Calculated properties

With DFT (LDA), we obtain for Mg$_{3}$HgS$_{3}$Se (P3m1) (remark: doubtful: it includes the strain energy of another functional's geometry) a ΔH$_{f}$ of -1.12 eV atom⁻¹.
With DFT-PBEsol, we obtain for ZrTi2Ni2Si3 (Pm) a ΔH$_{f}$ of -0.53 eV atom⁻¹.
Calculations on ZrSbH$_{3}$ (Cmcm) with DFT-PBE yield a ΔH$_{f}$ of -0.15 eV atom⁻¹.
Calculations on CdMgTe$_{2}$ (Pmn2$_{1}$) with vdW-DF (remark: doubtful: it includes the strain energy of another functional's geometry) yield a ΔH$_{f}$ of -0.71 eV atom⁻¹.
Calculations on Cd$_{2}$MgS$_{3}$ (Pmn2$_{1}$) with DFT-PBE (remark: doubtful: it includes the strain energy of another functional's geometry) yield a ΔH$_{f}$ of -0.91 eV atom⁻¹.
Calculations on AlB3As4 (Imm2) with PET-OMAD-S (machine-learned potential) (remark: doubtful: it includes the strain energy of another functional's geometry) yield a ΔH$_{f}$ of 0.56 eV atom⁻¹.
Calculations on β-Nb$_{2}$N (P$\bar{3}$1m) with PET-OMat-S (machine-learned potential) yield a ΔH$_{f}$ of -0.88 eV atom⁻¹. As measured, Nb2N (P-31m) has a formation enthalpy of -0.8832 eV/atom (298.15 K, combustion bomb calorimetry).
Calculations on InAuCs$_{2}$I$_{6}$ (P4/mmm) with DFT-PBE yield a ΔH$_{f}$ of -0.93 eV atom⁻¹.
With DFT (LDA), we obtain for Cu$_{6}$CSe (P$\bar{6}$m2) (remark: doubtful: it includes the strain energy of another functional's geometry) a ΔH$_{f}$ of 0.57 eV atom⁻¹.
Calculations on Bi$_{2}$Li$_{2}$SO$_{3}$ (Imm2) with revTPSS (remark: doubtful: it includes the strain energy of another functional's geometry) yield a ΔH$_{f}$ of -1.21 eV atom⁻¹.
Calculations on ZrTiO$_{4}$ (Pmn2$_{1}$) with DFT-PBEsol yield a ΔH$_{f}$ of -3.28 eV atom⁻¹. As measured, ZrTiO4 (alloy, Pbcn) has a formation enthalpy of -2024 kJ/mol, or -3.496 eV/atom (298.15 K, oxide-melt solution calorimetry).
With DFT (r2SCAN), we obtain for SnWO5 (I4mm) a ΔH$_{f}$ of -1.85 eV atom⁻¹.